DFT results

formula	space group	system	functional	remark	volume per atom [Å3/atom]	measured
In2GaAlAs4	Pm	+1% biaxial strain in the (001) plane	PBE	-	26.9	-
SnGe	F-43m	-	r²SCAN	-	28.7	-
HfSeS	P3̄m1	-	PET-MAD-S 1.6+D3(BJ) (machine-learned potential)	-	23.7	-
trigonal selenium	-	-	rev-vdW-DF2	-	25.2	volume = 27.10 Å³/atom (diffraction)
palladium copper phosphide PdCuP	P6̄2m	-	PET-OMat-S (machine-learned potential)	-	13.7	-
indium aluminum oxide InAlO₃	P6₃/mmc	at 3 GPa	PET-OMat-S (machine-learned potential)	-	11.1	-
calcium gallium oxide CaGa₄O₇	C2/c	(001) in-plane biaxial strain of +2%	PBE	-	14.4	unstrained CaGa4O7 (C2/c): volume = 13.36 Å³/atom (diffraction)
ordered As₂S₁.₅Te₁.₅	C2/m	at 3 GPa	MACE-MPA-0+D3(BJ) (machine-learned potential)	-	22.7	-
indium antimonide	P6₃/mmc	-	PBE	-	29.4	InSb (F-43m): volume = 34.12 Å³/atom (diffraction)
niobium nitride	P6₃mc	-	PET-MAD-S 1.6 (machine-learned potential)	-	13.1	NbN (Fm-3m): volume = 10.50 Å³/atom (diffraction)
ZnNi2O4	Imma	-2.25% uniaxial strain along [100]	PBE	-	10.1	-
ScInN2	R-3m	-	PBE	-	12.2	-
zinc indium selenide	Aem2	-	PBEsol	-	26.3	ZnIn2Se4 (I-4): volume = 26.60 Å³/atom (diffraction)
BAlAsSb	P3m1	-	PBE+D4	-	20.6	-
ordered Ga₀.₅Al₀.₅As	P3m1	-	CHGNet 0.3.0 (machine-learned potential)	-	23.7	-
ordered MoS₀.₂₅Se₁.₇₅	P3m1	(0001) in-plane biaxial strain of -1%	PET-OMat-S+D3(BJ) (machine-learned potential)	-	19.2	-
hafnium molybdenum nitride HfMoN₂	P3̄m1	(101̄0) in-plane biaxial strain of +0.8%	PET-OMat-S (machine-learned potential)	-	11.1	-
InGa₃TeSe₃	P3m1	-	PET-OMat-S+D3(BJ) (machine-learned potential)	-	27.0	-
intermetallic AuGa₂	P3̄m1	-	PBEsol	-	17.3	AuGa2 (Fm-3m): volume = 18.57 Å³/atom (diffraction)
cesium silver yttrium chloride Cs₂AgYCl₆	Fm3̄m	(001) in-plane biaxial strain of +1%	PBEsol	-	29.8	-
ordered Zn₀.₅Cd₀.₅O	P4/mmm	(100) in-plane biaxial strain of +2.4%	PBEsol	-	11.8	-
ErNi4Ag	F-43m	-	PBEsol	-	13.4	-
CoAg2Cu	Ama2	-	EAM (force field)	-	14.6	-
ReSeTe	P6₃mc	-	PBE+D3(BJ)	-	21.2	-
ordered WS₁.₇₅Se₀.₂₅	P3m1	-	PET-OMat-S+D3(BJ) (machine-learned potential)	-	17.9	-
strontium hafnium ruthenium oxide Sr₂HfRuO₆	I4/m	-	SevenNet-l3i5 (machine-learned potential)	-	13.2	-
InBSb₂	P3m1	(112̄0) in-plane biaxial strain of +1.6%	MACE-MPA-0 (machine-learned potential)	-	26.5	-
SnGeO2	Pmn21	-	rev-vdW-DF2	-	18.1	-
manganese iron silicide Mn₃FeSi₄	R3	-	PBEsol	-	11.0	-
B₂NP	P3m1	-	SevenNet-l3i5 (machine-learned potential)	doubtful: it relaxed to a cell whose proportions differ from the given one's by over 8%	8.1	-
intermetallic Ni₂ZnPb	Fm3̄m	-	PBEsol	-	14.2	-
SnGe₂O₆	C222	-	LDA	-	17.9	-